DFT results

Task: estimate the DFT (LDA) result for HfO6Sr2Ti (I4/m).
Answer: E_f -3.70 eV/atom

Q: What does DFT-PBE give for CoGeNiSi (Pmn2_1) (uniaxial strain ε = -0.75% along [100])?
A: The distance from Si to its farthest first-shell neighbor is 2.728 Å.

Task: estimate the DFT-PBE result for ordered InP0.5As0.5 (P-4m2) (remark: doubtful: the k-mesh, or the interpolation on it, may be too coarse).
Answer: arithmetic mean of the Voigt and Reuss shear moduli 23.88 GPa, E_Hill 62.38 GPa, C11 89.15 GPa, C12 29.95 GPa, C13 42.30 GPa and C33 75.55 GPa

Task: estimate the PET-MAD-S 1.6 (machine-learned potential) result for HfS6SnSr2 (P4/mmm) (pressure: 2.5 GPa).
Answer: mean atomic volume 23.7 Å³ per atom

Task: estimate the PBE+D3(BJ) result for a nanosheet of BiS3Sb.
Answer: electron affinity χ 4.34 eV

Q: What does DFT-PBE give for rhombohedral nickel trifluoride (R-3c) (remark: doubtful)?
A: The maximum spin magnetic moment on a single atom is 0.814 μB.

Task: estimate the DFT-PBEsol result for YScGe (I4/mmm).
Answer: E_f -0.80 eV/atom

Q: What does DFT (r2SCAN) give for MoTi (Pm-3m) (remark: without LO-TO splitting)?
A: The ω_max(Γ) is 247 cm^-1.

Task: estimate the optB88-vdW result for Co2Ni3Si10 (Immm) (+2.4% uniaxial strain along [010], other dimensions held).
Answer: average DOS within approximately ±0.4 eV of the Fermi level 0.184 states/eV per atom

Q: What does SevenNet-l3i5 (machine-learned potential) give for Al3O6Sc (R-3)?
A: The E_f is -3.04 eV/atom.

Q: What does PBE0@PBE give for Li2TaNbO6 (Amm2) (at 20 GPa)?
A: The theoretical Eg is 5.96 eV.

Task: estimate the MACE-MPA-0 (machine-learned potential) result for Sn2CO6 (C222) (remark: doubtful: it relaxed to a cell whose proportions differ from the given one's by over 8%; without LO-TO splitting).
Answer: ω_max(Γ) 943 cm^-1

Q: What does PBE+D3(BJ) give for CuO2Sn (P4mm)?
A: The mean atomic volume is 15.3 Å³ per atom.

Q: What does revPBE give for ordered Hf0.2Zr0.8N (I4/m)?
A: The average DOS within approximately ±0.2 eV of the Fermi level is 0.350 states/eV per atom, the arithmetic mean of the Voigt and Reuss shear moduli is 143.6 GPa, the E_Hill is 358.4 GPa, the C11 is 471.8 GPa, the C12 is 135.4 GPa and the C13 is 104.1 GPa.

Task: estimate the vdW-DF-cx result for BiO6ScSr2 (C2/c) (remark: doubtful).
Answer: harmonic average of the effective mass of holes over crystal directions 1.589 m_e

Q: What does DFT-PBE give for AuPdTi2 (Pmm2)?
A: The average DOS within approximately ±0.2 eV of the Fermi level is 1.124 states/eV per atom and the average vF is 2.664 10⁵ m/s.

Q: What does rev-vdW-DF2 give for Ru2Ta (Fd-3m)?
A: The average DOS within approximately ±0.2 eV of the Fermi level is 1.225 states/eV per atom.

Task: estimate the DFT-PBEsol result for BrCsI2Sn perovskite (P4/mmm) (uniaxial strain ε = +1.5% along [100]).
Answer: lowest optical-branch frequency at the BZ center (negative for an imaginary mode) -72.24 cm^-1

Task: estimate the DFT-PBE result for P4Re3V (Pmm2).
Answer: mean atomic volume 14.0 Å³ per atom

Task: estimate the DFT-PBEsol result for L10 FeNi (P4/mmm) (+1% equibiaxial strain in (001)).
Answer: mean atomic volume 10.9 Å³ per atom
When unstrained FeNi (P4/mmm) is measured, the volume is 11.49 Å³/atom (diffraction).

Task: estimate the DFT (r2SCAN) result for TiO2(B) (C2/m) (-2% uniaxial strain along [010]).
Answer: mean atomic volume 11.9 Å³ per atom
Measurements on unstrained TiO2 (P42/mnm) find a volume of 10.41 Å³/atom (diffraction).

Task: estimate the hybrid DFT (HSE06) result for a nanosheet of zirconium diselenide (ZrSe2) (constrained to the PtSe2 lattice).
Answer: theoretical lowest direct bandgap 1.832 eV

Q: What does DFT-PBE give for SnSiO4 (Cmmm) (+0.5% uniaxial strain along [001])?
A: The mean atomic volume is 10.2 Å³ per atom.

Task: estimate the HSE06@PBE result for a nanosheet of gallium(II) sulfide (GaS) (under an in-plane biaxial strain of -3%).
Answer: theoretical Eg 3.57 eV